First-principles data

Experiment gives RbScS2 (R-3m) a volume of 23.98 Å³/atom (293 K, diffraction). Within r²SCAN+rVV10, RbScS2 in R-3m is found to have a volume per atom of 24.0 A^3/atom.
Cl$_{3}$K in Pa$\bar{3}$ was studied in r²SCAN+rVV10, where its volume per atom equals 28.0 A^3/atom.
the CuRaSi (110) surface in P2$_{1}$3 was studied in r2SCAN, where its workfunction equals 2.01 eV.
Lu$_{3}$O$_{16}$PbV$_{4}$ in I$\bar{4}$2d was studied in r2SCAN, where its volume per atom equals 13.1 A^3/atom.
Cl$_{6}$CoIr in C2/c was studied in r2SCAN, where its clamped-ion permittivity ε$_{∞}$ computed with the r2SCAN functional equals 5.35.
Within rev-vdW-DF2, AgPS$_{4}$Tl$_{2}$ in C222 is found to have a crystallographic density D$_{x}$ of 5.95 g/cm³ and an energy above the convex hull of competing phases of 23 meV per atom.
Interstitial H in Ca$_{3}$Pt in Pnma was studied in r2SCAN, where its binding energy (BE) of one additional H atom equals 0.87 eV, its partial atomic volume of a single added H atom equals -7.8 Å3 and its net cell magnetic moment change ΔM for one added H atom equals 0.00 μB.
Within RPBE, the (210) surface of W2AlB2 in P4/mbm is found to have a N adsorption energy (RPBE) of -1.32 eV.
Within r2SCAN, Pd$_{3}$Ru$_{2}$ in R$\bar{3}$m is found to have a formation energy from the elements of 0.20 eV atom⁻¹.
N$_{2}$TlZr$_{3}$ in P6$_{3}$/mmc was studied in r²SCAN+rVV10, where its volume per atom equals 15.6 A^3/atom.
Within r²SCAN+rVV10, Pt2B2Xe in I4/mmm (no spin) is found to have a volume per atom of 24.5 A^3/atom.
Interstitial H in C$_{2}$NbZr in R$\bar{3}$m was studied in r2SCAN, where its binding energy (BE) of one additional H atom equals -1.25 eV, its partial atomic volume of a single added H atom equals 2.8 Å3 and its net cell magnetic moment change ΔM for one added H atom equals 0.00 μB.
Ce2BiN2 in I4/mmm, tetragonal was studied in r²SCAN+rVV10, where its volume per atom equals 21.3 A^3/atom.
Sb in Cu at 380 °C and +0.2 GPa was studied in VASP (PBE) (remark: positive pressure is hydrostatic tension), where its solute-vacancy binding energy E$_{b}$ equals 0.508 eV, its attempt rate equals 3.14 THz, its activation energy for solute diffusion equals 1.39 eV and its common logarithm of the diffusion constant of the solute in cm²/sec equals -12.74.
AlN, doped with 10^18 cm⁻³ Mg, grown at 1400 °C with anion share 1 was studied in VASP (PBEsol with hybrid band edges), where its acceptor level E$_{A}$ equals 1.22 eV.
Within r²SCAN+rVV10, the (40-3) surface of Ca3La8N9H2 in C2/m is found to have a γ$_{surf}$ of 0.89 J/m^2.